DFT results

According to HISS, GaPt2Hf (space group P63/mmc, no. 194) (-0.75% equibiaxial strain in (11-20)) has a calculated band gap of 0.00 eV. According to LDA, LiNaKSb (space group R3m, no. 160) has a calculated band gap of 0.17 eV. At the HSE06 level, Ag2CuIn (space group P4/mmm) shows a calculated band gap of 0.00 eV. At the HISS level, GaAl2InPAs3 (space group Pm) shows a calculated band gap of 2.12 eV. At the LDA level, CdMgSSe (space group Pmc21, no. 26) shows a calculated band gap of 1.60 eV. At the HSEsol level, PbGe5 (space group P63mc, no. 186) shows a calculated band gap of 0.00 eV. According to r²SCAN, Mg3Cd3S4Te2 (space group P3m1, no. 156) has a calculated band gap of 1.10 eV. At the HSE06 level, AlGa3P3Sb (space group R3m, no. 160) shows a calculated band gap of 0.67 eV. According to HSE06, AgCu4Y (space group F-43m, no. 216) (fixed YPd4Ag cell) has a calculated band gap of 0.00 eV. According to DD-RSH-CAM, CoSb3 (space group Im-3, no. 204) (remark: doubtful: the k-points may have missed a band edge, or a crossing of bands) has a calculated band gap of 0.83 eV. Experiment gives it a band gap of 0.04 eV (skutterudite, p-type, low-temperature quantum oscillations, Shubnikov-de Haas). At the WC level, Zn3MgS3Se (space group P3m1, no. 156) shows a calculated band gap of 1.54 eV. According to r²SCAN, PbSnSeS (space group Pmm2) (+2% biaxial strain in the (100) plane) has a calculated band gap of 0.00 eV. According to PBEsol, IrCuGaAl (space group Cmme) has a calculated band gap of 0.00 eV. According to r2SCAN+rVV10, MoV4C4 (space group I4/m, no. 87) has a calculated band gap of 0.00 eV. According to HSE06, AuKSe (space group Pnma, no. 62) has a calculated band gap of 2.79 eV. According to HSE06, Ga4Mn (space group Im-3m, no. 229) (at a pressure of 8 GPa) has a calculated band gap of 0.00 eV. As measured, Ga4Mn (Im-3m) at ambient pressure has a band gap of 0 eV (a metal, no gap). At the HISS level, Ca6S5Se (space group C2/m, no. 12) (at a pressure of 8 GPa) shows a calculated band gap of 3.50 eV. According to HSE06, Al2GaP3 (space group P3m1, no. 156) (at a pressure of 4 GPa) has a calculated band gap of 2.18 eV. At the HSE06 level, TaNbRu4Ni2 (space group I4/mmm) shows a calculated band gap of 0.00 eV. According to DD-RSH-CAM, AuCsICl (space group Cm, no. 8) has a calculated band gap of 6.57 eV. According to HSE06, Pt2Ge2TeS (space group P21, no. 4) (at a pressure of 10 GPa) has a calculated band gap of 0.84 eV. At the N12-SX level, SnOsNbLi (space group F-43m, no. 216) shows a calculated band gap of 0.96 eV. At the DD-r2SCANH level, CsPdI3 (space group C2/m) shows a calculated band gap of 3.07 eV. According to PBEsol, InAcF6 (space group R-3m, no. 166) (at a pressure of 8 GPa) has a calculated band gap of 5.21 eV. According to HSE12s, Ni2Pt7 (space group P-31m, no. 162) (+2.4% equibiaxial strain in (11-20)) has a calculated band gap of 0.00 eV. According to HISS, CdAg2I4 (space group I-42m, no. 121) (+2.4% (100) biaxial strain, out-of-plane dimension fixed) has a calculated band gap of 3.40 eV. According to HSE06, Sn8Ru3Co (space group P422, no. 89) has a calculated band gap of 0.00 eV. According to DD-r2SCANH, AgKO2 (space group C2/c, no. 15) (+0.5% equibiaxial strain in (001)) has a calculated band gap of 4.00 eV. According to TM, InPS4 (space group I-4, no. 82) has a calculated band gap of 2.53 eV. In the lab, InPS4 (I-4) shows a band gap of 3.44 eV. At the HSE06 level, MgCa2Te3 (space group Cc, no. 9) shows a calculated band gap of 3.60 eV. At the DD-RSH-CAM level, In2YRbF6 (space group R3, no. 146) (at a pressure of 6 GPa) shows a calculated band gap of 5.03 eV. At the HSE06 level, BaLaV2O5 (space group P4/mmm) shows a calculated band gap of 0.00 eV.